Formula  Symmetry  experiment  Theory  Remark  Result
NiZnSi$_2$O$_6$  C2/c  -  r2SCAN+U  -  largest atomic moment 1.70 μB; magnetisation 0.00 T; lead of parallel spins over the best other order -1 meV per magnetic atom
GdY$_2$Sc$_3$O$_{12}$  P1  -  r2SCAN  the magnetic order is undecided  largest atomic moment 6.84 μB; magnetisation 0.38 T; lead of parallel spins over the best other order 0.0 meV per magnetic atom
Mn23V2O50  C2/m  -  r2SCAN+U+rVV10  -  largest atomic moment 2.71 μB; magnetisation 1.05 T; lead of parallel spins over the best other order 1 meV per magnetic atom
ilmenite-type manganese metagermanate  R$\bar{3}$  ordered moment 4.6 μB (for Mn, at 4.2 K, by neutron diffraction, on a powder)  r2SCAN+U  -  largest atomic moment 4.16 μB; magnetisation 0.00 T; lead of parallel spins over the best other order -41 meV per magnetic atom
orthorhombic MoCaO$_3$  -  -  r2SCAN  -  largest atomic moment 0.86 μB; magnetisation 0.00 T; size of the spin polarisation at Fermi level 0.00 %; lead of parallel spins over the best other order -90 meV per magnetic atom
Co$_{15}$Sc$_{17}$  Fm$\bar{3}$m  -  r2SCAN  -  largest atomic moment 1.19 μB; magnetisation 0.07 T; size of the spin polarisation at Fermi level 9 %
BiZnTi$_2$  P4/mmm  -  r2SCAN  -  largest atomic moment 0.98 μB; magnetisation 0.00 T; size of the spin polarisation at Fermi level 0.00 %; lead of parallel spins over the best other order -11.9 meV per magnetic atom
Cs$_4$VMo$_3$S$_8$O$_{32}$  P$\bar{3}$  -  r2SCAN+U  the magnetic order is undecided  largest atomic moment 1.80 μB; magnetisation 0.17 T; lead of parallel spins over the best other order 0.0 meV per magnetic atom
W$_4$TiN$_6$  C222$_1$  -  r2SCAN  -  largest atomic moment 0.71 μB; magnetisation 0.00 T; lead of parallel spins over the best other order -72 meV per magnetic atom
Al$_{36}$AuB$_{11}$N$_{48}$  P1  -  r2SCAN  the magnetic order is undecided  largest atomic moment 0.35 μB; magnetisation 0.03 T
CrGaO$_3$  R$\bar{3}$  -  HSE06  -  largest atomic moment 2.44 μB; magnetisation 0.00 T; lead of parallel spins over the best other order -40 meV per magnetic atom
Cr$_8$Sr$_5$KP$_8$  Amm2  -  r2SCAN+rVV10  -  largest atomic moment 2.83 μB; magnetisation 0.00 T; size of the spin polarisation at Fermi level 0.00 %; lead of parallel spins over the best other order -186 meV per magnetic atom
V3O2(BO3)  P21212  -  HSE06  -  largest atomic moment 2.15 μB; magnetisation 0.00 T
V$_2$Gd$_2$O$_2$Se$_3$  R$\bar{3}$m  -  r2SCAN  -  largest atomic moment 6.86 μB; magnetisation 0.00 T; lead of parallel spins over the best other order -47 meV per magnetic atom
Al$_7$CuZr$_4$  P$\bar{3}$m1  -  r2SCAN  -  largest atomic moment 0.25 μB; magnetisation 0.06 T; size of the spin polarisation at Fermi level 15 %; lead of parallel spins over the best other order 4 meV per magnetic atom
UZr3C4  I4132  -  r2SCAN  the magnetic order is undecided  largest atomic moment 0.17 μB; magnetisation 0.02 T; size of the spin polarisation at Fermi level 11 %; lead of parallel spins over the best other order 4 meV per magnetic atom